First-principles data

* CuRhF6 (R-3): DFT-LDA calculated maximum gap around the Fermi energy 1.301 eV, calculated highest occupied to lowest unoccupied eigenvalue gap 0.032 eV
* CrRbS2O8 (P-3, #147): HSE calculated maximum gap around the Fermi energy 5.036 eV, calculated highest occupied to lowest unoccupied eigenvalue gap 5.036 eV, maximum spin magnetic moment on a single atom 2.609 Bohr magnetons
* Pb4CaS5 (I4/m, #87), Al_{Pb}, on 1 of 12 sublattice sites: HSE calculated maximum gap around the Fermi energy 1.684 eV, calculated highest occupied to lowest unoccupied eigenvalue gap 0.000 eV
* PdBaI4O12 (P1, #1): DFT-LDA calculated maximum gap around the Fermi energy 1.903 eV, calculated highest occupied to lowest unoccupied eigenvalue gap 1.903 eV; vs expt.: band gap = 1.97 eV (UV-vis diffuse reflectance)